LAK predicts that In2S2Te in I4/mmm, No. 139 (remark: doubtful: it includes the strain energy of another functional's geometry) has a formation energy of -0.14 eV per atom. rev-vdW-DF2 predicts that TaMoTe4 in P-3m1, No. 164 has a formation energy of -0.27 eV per atom. PET-MAD-S 1.6 (machine-learned potential) gives ordered GaAs0.5Sb0.5 in Ima2, No. 46 a formation energy of -0.31 eV per atom. DFT-PBEsol predicts that AlSn in P63/mmc, No. 194 has a formation energy of 0.31 eV per atom. Measurements on Li2O (Fm-3m) find a formation enthalpy of -2.06 eV/atom (298 K). MACE-MPA-0 (machine-learned potential) gives Li2O in Pn-3m a formation energy of -1.61 eV per atom. DFT-PBE gives Zr4SSe7 in C2 a formation energy of -1.07 eV per atom. MACE-MPA-0 (machine-learned potential) gives Al5Nb3 in Pmmm, No. 47 a formation energy of -0.32 eV per atom. DFT-PBEsol predicts that Sn2Au3Co3 in R3m, No. 160 (remark: doubtful: it includes the strain energy of another functional's geometry) has a formation energy of 0.15 eV per atom. DFT-PBEsol gives Re4SSeTe6 in P3m1, No. 156 (remark: doubtful: it includes the strain energy of another functional's geometry) a formation energy of 0.23 eV per atom. Experiment gives HfTiO4 (orthorhombic alpha-PbO2 type, disordered, Pbcn) a formation enthalpy of -2034 kJ/mol, or -3.513 eV/atom (powder, 298 K, oxide-melt solution calorimetry with tabulated oxide enthalpies). DFT (LDA) gives HfTiO4 in P-4m2 a formation energy of -3.52 eV per atom. PBE+D3(BJ) predicts that Cd3SSeTe in P3m1, No. 156 (remark: doubtful: it includes the strain energy of another functional's geometry) has a formation energy of -0.48 eV per atom. PBE+SOC gives GaInPAs in P3m1, No. 156 (remark: doubtful: it includes the strain energy of another functional's geometry) a formation energy of -0.26 eV per atom. optB88-vdW gives SnCdCa2H8 in P4mm, No. 99 a formation energy of -0.13 eV per atom. DFT (LDA) gives MnCoC2O6 in R-3 (remark: not the ground state) a formation energy of -1.45 eV per atom. DFT (LDA) gives Cd2SSe in Amm2 a formation energy of -0.44 eV per atom. DFT-PBEsol gives WMg6SO12 in R-3, No. 148 a formation energy of -2.37 eV per atom. DFT-PBEsol predicts that Sn2PbSi2 in R3m has a formation energy of 0.25 eV per atom. DFT-PBE predicts that Cd10LaBa in Pmmm, No. 47 has a formation energy of -0.20 eV per atom. PET-OMAD-S (machine-learned potential) predicts that PbZnS2 in I4/mcm has a formation energy of -0.55 eV per atom. PET-OMat-S (machine-learned potential) gives Ti2NiRu in P4/mmm, No. 123 a formation energy of -0.54 eV per atom. PBE+D3 predicts that ordered Sn1.5Ge1.5N4 in R3, No. 146 (remark: doubtful: it includes the strain energy of another functional's geometry) has a formation energy of 0.23 eV per atom. As measured, ZnSe (F-43m) has a formation enthalpy of -163 kJ/mol, or -0.8447 eV/atom (298 K). PET-OMat-S (machine-learned potential) predicts that ZnSe (zinc selenide) in P63/mmc, No. 194 (remark: doubtful: it includes the strain energy of another functional's geometry) has a formation energy of -0.38 eV per atom. PBEsol+D3 gives Zn2CaAs2 in P-3m1, No. 164 a formation energy of -0.63 eV per atom. LAK gives AlBNP in R3m (remark: doubtful: it includes the strain energy of another functional's geometry) a formation energy of -0.37 eV per atom.